Calculated properties

When tetragonal Po1 Te1 Y2 (space group P4/mmm) is calculated with DFT-PBEsol, the average volume per atom is 29.3 Å³/atom.
When KCl (Fm-3m) is measured, the volume is 31.08 Å³/atom (298 K, diffraction). We ran DFT-PBEsol on rock-salt KCl (space group Fm-3m) and found that its average volume per atom is 30.5 Å³/atom.
When monoclinic Ge1 Sb1 Sc1 Te4 (space group Cm) is calculated with rev-vdW-DF2, the average volume per atom is 29.8 Å³/atom.
We ran DFT-r2SCAN on PtGeTe (space group Pca21) and found that its average volume per atom is 20.9 Å³/atom.
When orthorhombic As1 Ga3 In1 Sb3 (space group Pmm2) is calculated with DFT-PBEsol, the average volume per atom is 28.5 Å³/atom.
When hexagonal Al1 Au1 Hf1 (space group P6₃/mmc) is calculated with DFT-PBEsol, the average volume per atom is 17.5 Å³/atom.
When CrPt5 (space group P-62m) is calculated with DFT-PBEsol, the average volume per atom is 14.7 Å³/atom.
We ran MACE-MPA-0 (machine-learned potential) on triclinic Lu5 S4 Sc1 Se4 (space group P1) and found that its average volume per atom is 23.7 Å³/atom.
When hexagonal Cr1 Nb1 P1 (space group P6̄2m) is calculated with MACE-MPA-0 (machine-learned potential), the average volume per atom is 13.3 Å³/atom.
When cubic B1 Ir6 Sc2 (space group Fm3̄m) is calculated with r2SCAN+SOC, the average volume per atom is 14.3 Å³/atom.
When triclinic Cd3 Mg1 N8 Ti4 (space group P1) is calculated with DFT-PBEsol, the average volume per atom is 13.4 Å³/atom.
We ran DFT-PBEsol on orthorhombic Br3 Fe1 Tl1 (space group Pnma) and found that its average volume per atom is 26.1 Å³/atom.
When Te4As3PS2 (space group Cm) is calculated with rVV10, the average volume per atom is 26.8 Å³/atom.
We ran DFT-r2SCAN on Ta5NbTe8 (space group Pm) and found that its average volume per atom is 26.2 Å³/atom.
When AgLiCdSiSe2S2 (space group P1) is calculated with DFT-HSE06, the average volume per atom is 23.1 Å³/atom.
We ran DFT-PBEsol on cubic Cu3 Sb1 (space group Pm3̄m) and found that its average volume per atom is 14.2 Å³/atom.
We ran DFT-r2SCAN on Pd3Cu5 (space group Cmmm) and found that its average volume per atom is 12.9 Å³/atom.
When BaSr3Ni2H8 (space group Amm2) is calculated with PET-OMat-S (machine-learned potential), the average volume per atom is 15.3 Å³/atom.
When monoclinic Hf1 S8 Zr3 (space group P2/m) is calculated with r2SCAN+D3(BJ), the average volume per atom is 22.6 Å³/atom.
As measured, Ba1 Ge1 Mg1 (P4/nmm) has a volume of 28.42 Å³/atom (diffraction). We ran DFT-PBEsol on orthorhombic Ba1 Ge1 Mg1 (space group Pnma) and found that its average volume per atom is 27.3 Å³/atom.
When rhombohedral As3 In4 P1 (space group R3̄m) is calculated with r2SCAN+D3(BJ), the average volume per atom is 22.0 Å³/atom.
When tetragonal Co5 Mn1 (space group P4/mmm) is calculated with SevenNet-0 (machine-learned potential), the average volume per atom is 10.5 Å³/atom.
As measured, Ca1 H2 (Pnma) has a volume of 11.98 Å³/atom (diffraction). When cubic Ca1 H2 (space group Fm3̄m) is calculated with DFT-r2SCAN, the average volume per atom is 13.3 Å³/atom.
When trigonal Cr1 F6 Mg1 Rb1 (space group P312) is calculated with DFT-r2SCAN, the average volume per atom is 16.0 Å³/atom.
When monoclinic Ge1 Hf4 Si3 Ti2 (space group Cm) is calculated with DFT-HSE06, the average volume per atom is 17.6 Å³/atom.
When orthorhombic Lu1 Pd1 Si1 (space group Fdd2) is calculated with DFT-PBEsol (remark: doubtful: it relaxed to a cell whose proportions differ from the given one's by over 8%), the average volume per atom is 18.8 Å³/atom.
We ran DFT-PBEsol on tetragonal Rh1 Si2 Ti2 (space group P4/mbm) and found that its average volume per atom is 14.3 Å³/atom.
We ran DFT-PBEsol on Cs5AuP2 (space group R-3m) and found that its average volume per atom is 36.3 Å³/atom.
We ran SG4 on BaYTe2H (space group P4/mmm) and found that its average volume per atom is 29.9 Å³/atom.
When monoclinic Au5 Pd1 (space group P2/m) is calculated with PET-MAD-S 1.6 (machine-learned potential), the average volume per atom is 17.3 Å³/atom.
When orthorhombic Br1 Cl3 Cs2 Yb1 (space group Immm) is calculated with LAK, the average volume per atom is 36.8 Å³/atom.
When monoclinic S1 Sb6 Te8 (space group Cm) is calculated with rVV10, the average volume per atom is 33.3 Å³/atom.